Calculated properties

PBEsol+D3(BJ) predicts that potassium lanthanum tin oxide (KLaSn2O6) in P4/mmm, no. 123 (-1.2% uniaxial strain along [100]) has a calculated E_gap of 1.5 eV.
MACE-MPA-0 (machine-learned potential) gives Ta4VPd intermetallic in Amm2, no. 38 (+1% uniaxial strain along [100]) a strain energy per atom of 0.600 meV per atom and an axial stress under uniaxial loading (tensile positive) of 1.142 GPa.
DFT-r2SCAN predicts that Zr4Pt4SnGeSi2 in Pm, no. 6 (+2.4% uniaxial strain along [001]) has a harmonic mean of the directional hole effective masses of 0.428 m_e, a strain energy per atom of 6.449 meV per atom and an axial stress under uniaxial loading (tensile positive) of 4.319 GPa.
DFT-r2SCAN predicts that lanthanum yttrium oxide (LaYO3) in Imma, no. 74 (-2% biaxial strain in the (100) plane) has a volume per atom of 15 Å3/atom.
r2SCAN-L predicts that BGa2Sb3As6 in P3m1, no. 156 has an average DOS within approximately ±0.4 eV of the Fermi level of 0.294 states/eV per atom.
Measurements on Ni3Sb (Pmmn) find a volume of 13.02 Å³/atom (diffraction). PET-OMat-S (machine-learned potential) predicts that nickel antimonide (Ni3Sb) in Pm-3m, no. 221 has a volume per atom of 13 Å3/atom.
DFT (LDA) gives V3Se4 in P-1 a net magnetic moment μ of 0.0 μB/atom.
rev-vdW-DF2 predicts that hafnium tin nitride (Hf5SnN8) in F-43m, no. 216 has an electron effective mass of 0.38 m_e.